DFT results

- Si, sheet: r2SCAN meta-GGA (remark: without LO-TO splitting) ω_max(Γ) 602 cm⁻¹
- CsCl-type SiRu (space group Pm-3m), +1.6% biaxial strain in the (001) plane, other dimensions held: DFT (PBEsol) (remark: without LO-TO splitting) ω_max(Γ) 213 cm⁻¹
- half-Heusler TaFeSb: DFT (PBE) (remark: without LO-TO splitting) ω_max(Γ) 265 cm⁻¹
- Sn2SbI (space group P3m1): PET-OMat-S (machine-learned potential) (remark: without LO-TO splitting) ω_max(Γ) 135 cm⁻¹
- SiO2 (space group P213): DFT (PBE) (remark: without LO-TO splitting) ω_max(Γ) 1205 cm⁻¹; vs experimental value: SiO2 (P42/mnm): highest zone-centre phonon = 966.2 cm⁻¹ (Raman)
- SrCd2S3 (space group Cmmm): WC (remark: without LO-TO splitting) ω_max(Γ) 301 cm⁻¹
- InAlN2 (space group P3m1), (0001) in-plane biaxial strain of +2%: DFT (PBE) (remark: without LO-TO splitting) ω_max(Γ) 676 cm⁻¹
- In2Ga2SSe3 (space group P3m1), (0001) in-plane biaxial strain of +1%: PET-MAD-S 1.6+D3(BJ) (machine-learned potential) (remark: without LO-TO splitting) ω_max(Γ) 295 cm⁻¹
- Na2LiF3 (space group P-3m1): DFT (PBE) (remark: without LO-TO splitting) ω_max(Γ) 475 cm⁻¹
- Cd2ZnSeTe2 (space group P3m1): PET-OMAD-S (machine-learned potential) (remark: without LO-TO splitting) ω_max(Γ) 216 cm⁻¹
- t-ZrO2: DFT (PBEsol) (remark: doubtful: two programs disagree under PBEsol; without LO-TO splitting) ω_max(Γ) 640 cm⁻¹; vs experimental value: highest zone-centre phonon = 648 cm⁻¹ (tetragonal, powder, Raman spectroscopy)
- 4H-ZnS (space group P63mc), +0.8% biaxial strain in the (0001) plane: DFT (PBEsol) (remark: without LO-TO splitting) ω_max(Γ) 334 cm⁻¹; vs experimental value: unstrained ZnS (F-43m): highest zone-centre phonon = 277 cm⁻¹ (Raman scattering at room temperature)
- Zn3SSe2 (space group I-4m2): r2SCAN meta-GGA (remark: without LO-TO splitting) ω_max(Γ) 299 cm⁻¹
- rock-salt ScN (space group Fm-3m): DFT-LDA (remark: without LO-TO splitting) ω_max(Γ) 317 cm⁻¹; vs experimental value: ScN (Fm-3m): highest zone-centre phonon = 340.7 cm⁻¹ (film, spectroscopic ellipsometry)
- rock-salt TiC, (111) in-plane biaxial strain of +3%: DFT (PBEsol) (remark: without LO-TO splitting) ω_max(Γ) 511 cm⁻¹
- GeSi3 (space group P3m1): GFN1-xTB (tight binding) (remark: without LO-TO splitting) ω_max(Γ) 444 cm⁻¹; vs experimental value: Si0.75Ge0.25 (diamond-type random alloy, Fd-3m): highest zone-centre phonon = 502 cm⁻¹ (film, 300 K, Raman scattering)
- ThGeTe (space group I4/mmm): PET-MAD-S 1.6 (machine-learned potential) (remark: without LO-TO splitting) ω_max(Γ) 187 cm⁻¹
- tetragonal YC2: DFT (PBEsol) (remark: without LO-TO splitting) ω_max(Γ) 1644 cm⁻¹
- MoSe2, two-dimensional structure, -0.5% uniaxial strain along the shortest lattice vector: DFT (PBEsol) (remark: without LO-TO splitting) ω_max(Γ) 356 cm⁻¹
- Mg2HgZnO4 (space group P4mm): r2SCAN meta-GGA (remark: without LO-TO splitting) ω_max(Γ) 582 cm⁻¹
- HfZr5N6 (space group Cm): PET-MAD-S 1.6 (machine-learned potential) (remark: without LO-TO splitting) ω_max(Γ) 637 cm⁻¹
- MgHgSe2 (space group P3m1): r2SCAN+D4 (remark: without LO-TO splitting) ω_max(Γ) 275 cm⁻¹
- HfSc3N4 (space group Pm-3m), -1.5% uniaxial strain along [001]: MACE-MPA-0 (machine-learned potential) (remark: without LO-TO splitting) ω_max(Γ) 525 cm⁻¹
- anatase TiO2 (space group I41/amd): r2SCAN meta-GGA (remark: without LO-TO splitting) ω_max(Γ) 631 cm⁻¹; vs experimental value: highest zone-centre phonon = 639 cm⁻¹ (anatase, powder, Raman)